{"formula": "PdNi3Se6", "sg": "R3", "case": "neutral Pd interstitial, 30-atom cell", "xc": "DFT-r2SCAN", "D(E) averaged from about 0.4 eV below to about 0.4 eV above E_F [states/eV per atom]": 0.569}
{"formula": "Sr₅Zn₆", "sg": "Cmmm", "case": "neutral point defect V_Zn (site 2 of 3), 33-atom cell", "xc": "DFT-HSE06", "D(E) averaged from about 0.4 eV below to about 0.4 eV above E_F [states/eV per atom]": 0.714}
{"formula": "Cu₃ZnAl₂", "sg": "Imma", "case": "neutral point defect Al_Zn, 24-atom cell", "xc": "DFT (LDA)", "D(E) averaged from about 0.4 eV below to about 0.4 eV above E_F [states/eV per atom]": 0.212}
{"formula": "Si4C3Ge", "sg": "Pmm2", "case": "P substituting for C (site 2 of 2), 1 in 12", "xc": "DFT-r2SCAN", "D(E) averaged from about 0.4 eV below to about 0.4 eV above E_F [states/eV per atom]": 0.139}
{"formula": "MoSi₂", "sg": "Pnma", "xc": "DFT (LDA)", "D(E) averaged from about 0.4 eV below to about 0.4 eV above E_F [states/eV per atom]": 0.115}
{"formula": "Ta₃B₂", "sg": "P4/mbm", "xc": "HSE12s", "D(E) averaged from about 0.4 eV below to about 0.4 eV above E_F [states/eV per atom]": 0.228}
{"formula": "WNi₃", "sg": "Pm3̄n", "xc": "DFT-HSE06", "D(E) averaged from about 0.4 eV below to about 0.4 eV above E_F [states/eV per atom]": 0.354, "G_VRH [GPa]": 76.03, "Young's modulus (Voigt–Reuss–Hill average) [GPa]": 208.6, "C11 [GPa]": 514.9, "C12 [GPa]": 149.0, "C44 [GPa]": 38.24}
{"formula": "GdRu₂Si₂", "sg": "I4/mmm", "xc": "DFT-HSE06", "D(E) averaged from about 0.4 eV below to about 0.4 eV above E_F [states/eV per atom]": 0.348, "spin polarization near E_F [%]": -2.99, "largest local spin magnetic moment μ_spin [μB]": 7.134, "lab value": "ordered moment = 6.98 μB (tetragonal ThCr2Si2-type, for Gd, 5 K, neutron powder diffraction)"}
{"formula": "Sc4GaC2Sb", "sg": "P-6m2", "case": "neutral Sb vacancy, 32-atom cell", "xc": "DFT (LDA)", "D(E) averaged from about 0.4 eV below to about 0.4 eV above E_F [states/eV per atom]": 0.485}
{"formula": "ordered SrMg₀.₂₅Zn₀.₇₅", "sg": "Pmm2", "case": "point defect La_Sr (next to 2 Mg and 5 Zn), 1 in 16", "xc": "DFT-r2SCAN", "D(E) averaged from about 0.4 eV below to about 0.4 eV above E_F [states/eV per atom]": 0.885}
{"formula": "A15 Nb3Ge", "sg": "Pm-3n", "case": "Rh substituting for Ge, 1 in 8", "xc": "r2SCAN-L", "D(E) averaged from about 0.4 eV below to about 0.4 eV above E_F [states/eV per atom]": 0.993}
{"formula": "Zr₄Co₇Ge₆", "sg": "Im3̄m", "case": "point defect Mn_Zr, 12.5% Mn", "xc": "DFT-PBEsol", "D(E) averaged from about 0.4 eV below to about 0.4 eV above E_F [states/eV per atom]": 0.539, "spin polarization near E_F [%]": 4.14, "net spin magnetisation per cell [μB]": 4.231, "largest local spin magnetic moment μ_spin [μB]": 3.549}
{"formula": "AuCu₅", "sg": "Cmmm", "xc": "DFT-HSE06", "D(E) averaged from about 0.4 eV below to about 0.4 eV above E_F [states/eV per atom]": 0.215}
{"formula": "CaPdCd", "sg": "Pnma", "case": "neutral point defect Pd_Cd, 24-atom cell", "xc": "DFT-HSE06", "D(E) averaged from about 0.4 eV below to about 0.4 eV above E_F [states/eV per atom]": 0.340}
{"formula": "Pd₃CuZn₂", "sg": "P4/mmm", "xc": "DFT-PBEsol", "D(E) averaged from about 0.4 eV below to about 0.4 eV above E_F [states/eV per atom]": 0.281}
{"formula": "La₂Cu₃GaGe₄", "sg": "P4̄m2", "case": "point defect Pb_Ge (site 1 of 3), 1 in 16", "xc": "DFT-HSE06", "D(E) averaged from about 0.4 eV below to about 0.4 eV above E_F [states/eV per atom]": 0.186}
{"formula": "Sr₃Pd₄Sn₇", "sg": "P1̄", "case": "neutral point defect V_Sn (12-fold site), 28-atom cell", "xc": "DFT-HSE06", "D(E) averaged from about 0.4 eV below to about 0.4 eV above E_F [states/eV per atom]": 0.380}
{"formula": "ordered V₂Al₀.₅Ga₀.₅", "sg": "Cmmm", "xc": "MS1", "D(E) averaged from about 0.4 eV below to about 0.4 eV above E_F [states/eV per atom]": 0.894}
{"formula": "MgHfFe4", "sg": "F-43m", "case": "Ti substituting for Hf, 1 in 4", "xc": "DFT-r2SCAN", "remark": "doubtful", "D(E) averaged from about 0.4 eV below to about 0.4 eV above E_F [states/eV per atom]": 0.782, "spin polarization near E_F [%]": -47.58, "net spin magnetisation per cell [μB]": 30.65, "largest local spin magnetic moment μ_spin [μB]": 2.376}
{"formula": "Sc₆Ru₅Fe", "sg": "C2/m", "case": "point defect Ni_Ru (site 1 of 3), 1 in 10", "xc": "LDA (VWN)", "D(E) averaged from about 0.4 eV below to about 0.4 eV above E_F [states/eV per atom]": 0.896, "spin polarization near E_F [%]": -34.45, "net spin magnetisation per cell [μB]": 4.21, "largest local spin magnetic moment μ_spin [μB]": 2.019}
{"formula": "NiO₂F", "sg": "C222₁", "case": "neutral point defect V_F, 32-atom cell", "xc": "DFT-r2SCAN", "D(E) averaged from about 0.4 eV below to about 0.4 eV above E_F [states/eV per atom]": 0.201, "spin polarization near E_F [%]": 93.59, "net spin magnetisation per cell [μB]": 9, "largest local spin magnetic moment μ_spin [μB]": 1.393}
{"formula": "CaAu4Cd2", "sg": "I4/mmm", "case": "Ni substituting for Au, 1 in 16", "xc": "DFT-PBEsol", "D(E) averaged from about 0.4 eV below to about 0.4 eV above E_F [states/eV per atom]": 0.333}
{"formula": "La₂Ir₃NiP₄", "sg": "P4̄m2", "case": "neutral point defect V_La, 40-atom cell", "xc": "r2SCAN+rVV10", "D(E) averaged from about 0.4 eV below to about 0.4 eV above E_F [states/eV per atom]": 0.495}
{"formula": "fluorite-type PtSn₂", "case": "point defect Ta_Pt, 1 in 8", "xc": "HISS", "D(E) averaged from about 0.4 eV below to about 0.4 eV above E_F [states/eV per atom]": 0.323}